At the r2SCAN level, the (110) surface plane of La-Ag-Al compound La4AgAl (P4/mmm) (slab thickness = 10.9 Å) shows a specific surface energy of 0.75 J m⁻².
According to r2SCAN, a neutral Au antisite on the Al site in Zr-Ni-Au-Al compound ZrNiAuAl (P-6m2) (32-atom host supercell) has an average outward breathing displacement of the defect's nearest neighbours of 0.093 Å and a greatest distance moved by any host atom of 0.095 Å.
At the PBEsol level, Nb substituting for Cd in Cu2CdSiS4 (Pmn21) (1 in 4) shows a cell spin magnetic moment of 1 Bohr magnetons and a largest local magnetic moment (spin contribution) of 0.568 Bohr magnetons.
According to v2-sregTM, the (110) surface of Co3Cu2Al8 (Cmmm) (6.5 Å film) has a vacuum work function of 4.31 eV.
According to HSE06, ordered Mg0.5Hg0.5S (P1) has a computed largest gap near E_F of 2.046 eV and a computed ε(lowest unoccupied) − ε(highest occupied) of 2.046 eV.
According to r2SCAN, Se substituting for O (next to 2 Ca and 3 Ti) in CaTi2O4 (Cmcm) (1 in 24) has an energy of substitution of 6.28 eV.
At the PBEsol level, Ba6 In4 O10 Se1 Te1 (I4/mmm) shows an enthalpy of mixing ΔH_mix from the P4/mmm end members Ba3In2O5Se and Ba3In2O5Te of 3.112 meV per atom.
At the mBEEF level, tetragonal iron disilicide shows a density of electronic states g(E) within roughly 0.4 eV on either side of the Fermi level of 0.352 states/eV per atom.
At the PBEsol level, the (100) surface of CdHg2Se2Te (Cmc21) (6.6 Å film) shows a specific surface energy of 0.17 J m⁻².
According to LDA, the (110) surface of Mg2ScZn (P4mm) (4.4 Å film) (remark: doubtful: it includes the strain energy of another functional's geometry) has a specific surface energy of 1.02 J m⁻².
At the HSE06 level, the (11-20) surface of MgSn2As2 (R-3m) (6.1 Å film) shows a computed E_gap of 0.88 eV.
According to HSE06, a neutral In antisite on the Ga site (site 1 of 3) in InGa5P6 (indium gallium phosphide) (P2) (24-atom supercell, referenced to the pure elements) (remark: doubtful: it includes the strain energy of another functional's geometry) has a formation energy of 0.59 eV.
According to PBEsol, the (10-10) surface of Ni2AuCuSn4 (P-3m1) (3.5 Å film) has a vacuum work function of 4.41 eV.
According to LDA, PtNiSi (platinum nickel silicide) (P4/nmm) (remark: doubtful: it includes the strain energy of another functional's geometry) has a formation energy from the elements of -0.71 eV per atom.
According to optB88-vdW, Sb substituting for Ge (site 3 of 4) in SnGe2Si4 (P1) (1 in 8) has a density of electronic states g(E) within roughly 0.4 eV on either side of the Fermi level of 0.217 states/eV per atom.
At the PBEsol level, the (10-11) surface plane of V-W-Mo compound VW8Mo4 (R-3m) (slab thickness = 11.4 Å) shows a vacuum work function of 4.17 eV.
At the r2SCAN level, Cd at the Sc position (site 2 of 2) in Y2Sc4InN7 (yttrium scandium indium nitride) (R-3m) (1 out of 12) (remark: doubtful) shows a cell spin magnetic moment of 0.371 Bohr magnetons and a largest local magnetic moment (spin contribution) of 0.037 Bohr magnetons.
At the LDA level, Ni at the Co position in Co3CuS8 (cobalt copper sulfide) (R-3) (1 out of 6) shows a density of electronic states g(E) within roughly 0.4 eV on either side of the Fermi level of 0.571 states/eV per atom and a largest local magnetic moment (spin contribution) of 0.001 Bohr magnetons.
At the LAK level, O4 Sb1 Sc1 (P21/c) shows a volume of 12.0 A^3/atom.
When undoped GeO2 (rutile, P42/mnm) is measured, the band gap is 4.68 eV (10 K, optical absorption). According to DD-r2SCANH, B at the Ge position in germanium oxide (Ima2) (1 out of 12) has a computed largest gap near E_F of 6.232 eV, a computed ε(lowest unoccupied) − ε(highest occupied) of 6.232 eV, a cell spin magnetic moment of 1 Bohr magnetons and a largest local magnetic moment (spin contribution) of 0.486 Bohr magnetons.
According to r2SCAN, a (0001) thin film of germanium(IV) nitride (thickness ≈ 8 Å) has an IP of 6.22 eV.
At the PET-OMAD-S (machine-learned potential) level, Cs2K2HgSb2 (cesium potassium mercury antimonide) (R-3m) shows a volume of 48.2 A^3/atom.
According to MACE-MPA-0 (machine-learned potential), Ca at the Mg position in Mg-La-Y compound MgLaY (I4mm) (1 out of 9) has an energy of substitution of 0.58 eV.
According to PBEsol, a (110) thin film of V-Pt-Zn compound VPt3Zn2 (~8 Å thick ({110} of the parent tetragonal lattice), outermost Pt replaced by Ni) has a net spin moment of 0.10 μB/atom.
At the r2SCAN level, Ta substituting for In (6-fold site) in Pt2In3 (P-3m1) (1 in 18) shows an a-axis lattice constant of 4.561 Å, a c-axis length of 5.574 Å, an average of the 6 shortest interatomic distances from the doping site of 2.682 Å and a change in average atomic volume of -0.195 %.
According to r2SCAN, the (001) surface plane of Ti-Mo compound Ti4Mo (P21/m) (slab thickness = 8.0 Å) has a vacuum work function of 3.28 eV.
At the r2SCAN level, Sn at the As position (9-fold site) in SrRh6As4 (strontium rhodium arsenide) (P-6m2) (1 out of 12) shows an energy of substitution of 0.44 eV.
According to MS-PBEl, a neutral vacancy on the Al sublattice in CuAlF6 (copper aluminum fluoride) (R-3) (32-atom supercell, referenced to the pure elements) (remark: doubtful: it includes the strain energy of another functional's geometry) has a formation energy of 16.42 eV.
At the MACE-MPA-0 (machine-learned potential) level, FePt4Ni4 (I4/mmm) shows a bulk modulus of 226 GPa.
According to PBEsol, a neutral vacancy on the Zn sublattice in Pt-Zn-In compound Pt9Zn2In (P4/mmm) (24-atom supercell, referenced to the pure elements) has a formation energy of 2.38 eV.
At the BEEF-vdW level, MgYPt2P2 (P63/mmc) shows a density of electronic states g(E) within roughly 0.4 eV on either side of the Fermi level of 0.360 states/eV per atom.
According to WC, kesterite-type Cu2ZnGeTe4 (remark: doubtful: it includes the strain energy of another functional's geometry) has a formation energy from the elements of -0.03 eV per atom.